r²SCAN predicts that Tl2Eu (space group P63/mmc) has a net magnetization of 0.00 μB/atom.
r²SCAN predicts that graţianite (MnBi2S4) has a largest atom-resolved magnetic moment of 4.34 Bohr magnetons, a magnetization of 0.00 T and an energy advantage of parallel spin alignment over the best alternative arrangement of -14 meV per magnetic atom.
GGA-PBE predicts that Nb3TiS6 (space group P6322) has a net magnetization of 0.10 μB/atom.
r²SCAN predicts that Ta3MgO5 (space group P-1) has an incompressibility of 161 GPa.
r2SCAN+rVV10 predicts that MnI2·2H2O (space group Cm) has a largest atom-resolved magnetic moment of 4.09 Bohr magnetons, a magnetization of 0.00 T and an energy advantage of parallel spin alignment over the best alternative arrangement of -19 meV per magnetic atom.
r²SCAN gives FeCu3K3F12 (space group R-3) a volumetric mass density of 3.81 g/cc, an E_hull (compound itself excluded from the hull) of 19 meV/atom and a cohesive energy (E_coh) of 3.97 eV atom⁻¹.
r2SCAN+U gives Co3H3P2O10 (space group P1) an enthalpy of formation of -1.74 eV atom⁻¹.
r²SCAN predicts that YPtGe2 (space group Immm) has a volumetric mass density of 9.23 g/cc, an E_hull (compound itself excluded from the hull) of -13 meV/atom, a cohesive energy (E_coh) of 5.33 eV atom⁻¹ and a density of states at the Fermi level of 0.27 per eV per atom.
r²SCAN gives ScMn2NaO6 (space group P21/m) a net magnetization of 0.00 μB/atom.
r²SCAN gives ordered Ba0.5Sr0.5MoO3 (space group P4/mmm) a largest atom-resolved magnetic moment of 0.74 Bohr magnetons and an absolute spin polarisation at the Fermi level of 0.0 %.
GGA-PBE predicts that Co2Fe4Mn3Si3 (space group Imm2) has an atomic volume of 10.9 Å³/atom.
r2SCAN+rVV10 predicts that PdSe5 (space group P-1) has a calculated monolayer Eg,dir − Eg of 0.08 eV, an isolated-layer ionization energy IE (work function if metallic) of 4.82 eV, a work function difference ΔΦ between the two faces of a free-standing layer of 0.00 eV, a calculated ΔEg (free-standing 1L − bulk) of 0.31 eV and a 2D magnetization M2D of a freestanding layer of 0 μB per nm².
r2SCAN+rVV10 gives barium orthothiosilicate (space group Pnma) a net magnetization of 0.00 μB/atom.
r²SCAN gives maleevite (BaSi2B2O8) a calculated direct band gap of 6.40 eV.
the learned potential PET-MAD, at its own relaxed structure and not DFT's gives Hf3Ta2N4 (space group P63/mmc) a MLIP equilibrium volume V0 of 12.23 Å³/atom, a ΔEf (MLIP-only relaxation) of -1.555 eV atom⁻¹ and a MLIP E_hull (MLIP-relaxed structure) of 41 meV/atom.
GGA-PBE gives pyrite-type silicon diphosphide an atomic volume of 15.8 Å³/atom. As measured, it has a volume of 15.36 Å³/atom (diffraction).
r2SCAN+rVV10 predicts that MnTcCl6 (space group R3) has a calculated band gap of 1.17 eV.
r2SCAN+rVV10 predicts that CdTl2F4 (space group I4/mmm) has an atomic volume of 17.9 Å³/atom.
r²SCAN gives WTl4O5 (space group P21) an enthalpy of formation of -1.40 eV atom⁻¹.
GGA-PBE gives Zn2Ni3NbSb3 (space group Imm2) a net magnetization of 0.00 μB/atom.
HSE predicts that MgLi2S2 (space group P42/nmc) has a calculated direct band gap of 4.39 eV and a volumetric mass density of 1.86 g/cc.
GGA-PBE predicts that Ti2CaB6 (space group P6/mmm) has an enthalpy of formation of -0.76 eV atom⁻¹.
the Bethe-Salpeter equation (on r2SCAN's bands) gives beryllium tetrafluoroborate (space group C2) (gap: HSE06) a BSE binding energy of the lowest singlet exciton of 2.185 eV, an energy separation from S1 to the first bright excitonic state of 586 meV, an E(first non-dark singlet) − E(S1) of 53 meV, a first bright exciton's total oscillator strength of 0.92 per nm³, a lowest bright exciton oscillator strength for optimally polarised light of 2.8 per nm³ and a singlet–triplet exchange splitting of the lowest exciton of 134.0 meV.
r²SCAN gives InBaCsBr4 (space group Imma) an atomic volume of 49.8 Å³/atom.
r²SCAN predicts that FeCoAl (space group Cmmm) has a largest atom-resolved magnetic moment of 2.87 Bohr magnetons, a magnetization of 1.17 T, an absolute spin polarisation at the Fermi level of 17 % and an energy advantage of parallel spin alignment over the best alternative arrangement of 12 meV per magnetic atom.
r2SCAN+rVV10 predicts that Au3Tl2Te2 (space group R-3m) has a net magnetization of 0.00 μB/atom.
GGA-PBE gives iron orthoniobate (space group F-43m) a calculated band gap of 1.45 eV. Experimentally, FeNbO4 (phase not stated) has an optical gap of 2.05 eV (indirect, photoelectrolysis quantum efficiency).
r2SCAN+rVV10 predicts that Tl5Nb2S4Br9 (space group Immm) has an atomic volume of 28.6 Å³/atom.
HSE06+D3 gives TiNa2Se3 (space group C2/m) a calculated band gap of 1.47 eV.
r2SCAN+rVV10 gives TlSbSe2 (space group P21/m) an incompressibility of 31 GPa.
GGA-PBE gives Al3Ce2La2O10 (space group I4/mmm) an enthalpy of formation of -3.15 eV atom⁻¹.
GGA-PBE predicts that Hf2AsI2 (space group R-3m) has a volumetric mass density of 7.44 g/cc, an E_hull (compound itself excluded from the hull) of 73 meV/atom, a cohesive energy (E_coh) of 4.51 eV atom⁻¹ and a density of states at the Fermi level of 0.27 per eV per atom.